First-principles data

At the r2SCAN+rVV10 level, Na2RuI6 (space group R-3) shows a formation energy of -0.93 eV per atom. According to PBEsol, wurtzite zinc oxide has a lowest optical phonon at the zone centre (negative if imaginary) of 87.48 cm⁻¹. According to optB88-vdW, ordered Ge0.25Si0.75 (space group P2/m) (-1.5% equibiaxial strain in (010)) has an energy relative to the unstrained cell of 5.861 meV/atom and a mean in-plane stress, positive in tension of -3.003 GPa. At the r2SCAN+rVV10+SOC level, Sn2 Ta1 V1 (space group I4mm) shows a volume of 20.5 Å³ per atom. According to r2SCAN, Ag3 Cd2 Sr1 (space group P6/mmm) has a volume of 22.8 Å³ per atom. At the PBEsol level, P1 Sc1 Ti1 (space group P4/nmm) shows a density of states within about 0.2 eV of the Fermi level of 0.927 states/eV per atom, a shear modulus (Hill average) of 73.47 GPa, a Young's modulus (Hill average) of 185.5 GPa, an elastic constant C11 of 184.1 GPa, an elastic constant C12 of 111.4 GPa and an elastic constant C13 of 80.95 GPa. According to PBEsol, Mo5 Nb1 (space group Cmmm) has a resistivity at 300 K of 5.5 μΩ cm. At the PBEsol level, Hg4Se3Te (space group Pmm2) shows a lowest optical phonon at the zone centre (negative if imaginary) of 17.19 cm⁻¹. According to rVV10, MgLaCuGa (space group F-43m) has a density of states within about 0.2 eV of the Fermi level of 0.488 states/eV per atom and a mean Fermi velocity of 5.845 10⁵ m/s. At the PBEsol level, Cu1 Pt1 Sb1 (space group F-43m) shows a volume of 18.6 Å³ per atom. At the PBEsol level, Al4 Ga3 Sb7 (space group R3m) shows a transverse speed of sound in a polycrystal of 2.499 km/s and an elastic Debye temperature of 269.5 K. At the DD-RSH-CAM level, strontium peroxide (SrO2) (space group C2/c) shows a theoretical band gap of 7.62 eV. At the optB86b-vdW level, Al2 Hf1 Zn3 (space group P4/mmm) shows a density of states within about 0.2 eV of the Fermi level of 0.403 states/eV per atom. At the PBEsol level, Au1 Mg1 Pd1 Y1 (space group F-43m) shows a bulk modulus of 97 GPa. At the PET-OMat-S (machine-learned potential) level, Pb1 V3 (space group Pm-3n) (same cell size and shape as V3Pt) shows a lowest optical phonon at the zone centre (negative if imaginary) of 84.83 cm⁻¹. According to rVV10, S6 Sc1 Y3 (space group Cm) (remark: doubtful) has a mean electron effective mass of 0.61 electron masses. At the LMBJ level, Ga1 O2 S1 Y1 (space group P4mm) shows a mean electron effective mass of 0.36 electron masses. According to HSE06+D3(BJ), PtSnS4 (space group C2/m) has a volume of 19.7 Å³ per atom. At the SevenNet-0 (machine-learned potential) level, N3 Y1 Zr2 (space group I4/mmm) shows a volume of 13.1 Å³ per atom. When unstrained Cu1 Nb1 O3 (C2/m) is measured, the smallest direct gap is 2.09 eV (powder, diffuse reflectance). At the r2SCAN level, Cu1 Nb1 O3 (space group C2/m) (-1% equibiaxial strain in (001)) shows a theoretical smallest direct gap of 1.324 eV. According to rVV10, uzonite (tetraarsenic pentasulfide) (pressurized to 2 GPa) has a lowest optical phonon at the zone centre (negative if imaginary) of 32.16 cm⁻¹. At the r2SCAN level, Cu1 Li1 S4 Sc2 (space group I-42m) shows a hole mass (harmonic mean over directions) of 2.580 m_e. According to MACE-MPA-0 (machine-learned potential), Na2 O6 Te1 Ti1 (space group R3) (-0.8% equibiaxial strain in (0001)) (remark: without LO-TO splitting) has a highest zone-center phonon frequency of 668 cm⁻¹. At the WC level, Au1 Pt2 Ru1 (space group P4/mmm) shows a density of states within about 0.2 eV of the Fermi level of 1.117 states/eV per atom and a mean Fermi velocity of 3.441 10⁵ m/s. At the PBEsol level, As4 O7 (space group P-1) (remark: doubtful: two programs disagree under PBEsol) shows a hole mass (harmonic mean over directions) of 1.853 m_e. At the rev-vdW-DF2 level, B8 Ta3 Zn1 (space group P6/mmm) shows a density of states within about 0.4 eV of the Fermi level of 0.236 states/eV per atom. At the r2SCAN+rVV10 level, ordered Zn0.75Cd0.25O2 (space group R-3) shows a volume of 10.2 Å³ per atom. At the r2SCAN level, Ca2 Co1 O3 (space group Immm) shows a lowest optical phonon at the zone centre (negative if imaginary) of 116.3 cm⁻¹. At the GFN1-xTB (tight binding) level, ordered Ga0.2Al0.8As (space group I-4m2) (remark: without LO-TO splitting) shows a highest zone-center phonon frequency of 369 cm⁻¹. At the r2SCAN level, Ni3 Ti2 (space group C2/m) (same cell size and shape as Ti2Pt3) shows a lowest optical phonon at the zone centre (negative if imaginary) of 60.65 cm⁻¹. At the rVV10 level, Se6 Ta1 Ti1 Zr1 (space group P3m1) (-0.75% equibiaxial strain in (0001)) shows a density of states within about 0.2 eV of the Fermi level of 0.416 states/eV per atom, an energy relative to the unstrained cell of 0.945 meV/atom and a mean in-plane stress, positive in tension of -0.966 GPa. According to r2SCAN, Mg1 N1 Sc1 Zr2 (space group P4/mmm) has a resistivity from phonons at 300 K (in the basal plane) of 27.43 μΩ cm, a resistivity from phonons at 300 K (along c) of 20.46 μΩ cm, an electron-phonon coupling constant λ of 0.291 and an electrons' mean free path at 300 K of 7.314 nm.